DFT results

According to r²SCAN, CoAl6 (R-3m, no. 166) (FM spin arrangement) has a net magnetization of 0.11 μB/atom.
According to MS2, Pb3SnTe4 (C2/m, no. 12) (remark: doubtful) has an average electron effective mass of 0.13 m0.
According to PBEsol+SOC, NiSnCl6 (R-3, no. 148) has a net magnetization of 0.25 μB/atom.
At the rev-vdW-DF2 level, ZrS3 (Cmcm, no. 63) shows a calculated band-gap energy of 0.93 eV. As measured, ZrS3 (P21/m) has a band gap of 2.0 eV (roughly, at an unstated temperature).
According to r²SCAN, Ge4Si5C3 (Cm) (at 4 GPa) has a DOS near EF (about ±0.4 eV) of 0.272 states/eV per atom.
At the HSE level, CoPdSi4 (R-3m, no. 166) shows a DOS near EF (about ±0.2 eV) of 0.139 states/eV per atom.
At the r²SCAN level, Pb2SnS3 (Immm) shows an enthalpy of formation of -0.59 eV atom⁻¹.
According to LAK, Sc4PdPt2Ga (R-3m) has a calculated band-gap energy of 0.00 eV.
At the MACE-MPA-0 (machine-learned potential) level, Cr2PdB2 (Immm, no. 71) (remark: not the ground state) shows an enthalpy of formation of -0.10 eV atom⁻¹.
According to HSE, GeAs4STe6 (P-3m1, no. 164) ((0001) in-plane biaxial strain of +0.5%) has a calculated minimum direct band gap of 0.597 eV.
At the HSE12s level, SrMgAg2In2 (P-3m1, no. 164) ((0001) in-plane biaxial strain of +1%) shows a cell volume per atom of 25.7 A^3/atom.
According to LDA+SOC, Co4CuIn (F-43m) (spins parallel) has a DOS near EF (about ±0.2 eV) of 1.524 states/eV per atom, a largest local magnetic moment (spin contribution) of 1.460 μB and a largest single-atom μ_orb (magnitude) of 0.086 μB.
At the mBEEF level, AgPbOBr (P4/nmm, no. 129) (remark: doubtful: it includes the strain energy of another functional's geometry) shows an enthalpy of formation of -0.80 eV atom⁻¹.
According to GGA-PBEsol, TiMoAs2 (Pmc21, no. 26) (ε_[001] = -2%, uniaxial) has a cell volume per atom of 16.1 A^3/atom.
At the SCAN+rVV10 level, TaVZr2Se8 (P-1) shows a DOS near EF (about ±0.4 eV) of 0.332 states/eV per atom, a degree of spin polarisation around EF of 69.95 % and a largest local magnetic moment (spin contribution) of 1.890 μB.
At the r²SCAN level, YMn2O6 (P-31m, no. 162) shows a cell volume per atom of 11.2 A^3/atom.
According to HSE06+D3, Mo3S4Se2 (Cm) has a distance from selenium to the closest atom in its first coordination shell of 2.500 Å and a d_max from Se to its first coordination shell of 2.506 Å.
At the HSE level, BeCd3S4 (I-42m, no. 121) shows a calculated band-gap energy of 2.72 eV.
At the vdW-DF3-opt1 level, CrB-type YGe shows an enthalpy of formation of -0.97 eV atom⁻¹.
At the PET-OMat-S (machine-learned potential) level, NiAu2CuIn2 (P3m1, no. 156) shows a cell volume per atom of 17.1 A^3/atom.
At the PBEsol+D3(BJ) level, SO2 (Aea2, no. 41) shows a calculated minimum direct band gap of 3.488 eV.
According to PBEsol+D3, Cs3K2AuBi2 (R-3m, no. 166) has a calculated minimum direct band gap of 0.735 eV.
According to r2SCAN+rVV10, KAlO2 (Pbca, no. 61) ((001) in-plane biaxial strain of +1.6%) has a strain energy per atom of 2.327 meV per atom and a direction-averaged in-plane stress σip (positive for tension) of 1.647 GPa.
At the PET-MAD-S 1.6 (machine-learned potential) level, Nb4InGaC2 (P-6m2, no. 187) shows a cell volume per atom of 15.2 A^3/atom.
At the HSE level, Au2SiS2Se (Imm2) shows a calculated band-gap energy of 0.00 eV.
According to vdW-DF, SrHgAs (P-6m2, no. 187) (remark: without LO-TO splitting) has a maximum zone-center phonon frequency (no LO-TO splitting) of 141 cm^-1.
According to TM, Mo4W5 (C2/m, no. 12) ((001) in-plane biaxial strain of -3%) has a DOS near EF (about ±0.2 eV) of 0.512 states/eV per atom.
According to r²SCAN, CuZnGa2 (Cmcm, no. 63) has an enthalpy of formation of 0.01 eV atom⁻¹.
At the GGA-PBEsol level, Ru3CuPtNi7 (Pmmm, no. 47) shows a cell volume per atom of 11.7 A^3/atom.
At the r²SCAN level, Hf3Co2Ag3 (P-62m, no. 189) shows a cell volume per atom of 16.9 A^3/atom.
At the GGA-PBEsol level, ZrTiFe2Ir2Al2 (P-4m2) shows an enthalpy of formation of -0.76 eV atom⁻¹.
At the r²SCAN level, Ni2Pd8Ga (C2/m, no. 12) (spins antiparallel between neighbouring (110) planes) (remark: doubtful: it includes the strain energy of another functional's geometry) shows a relative energy E_rel (FM-initialized state taken as zero) of 77.97 meV per Ni atom.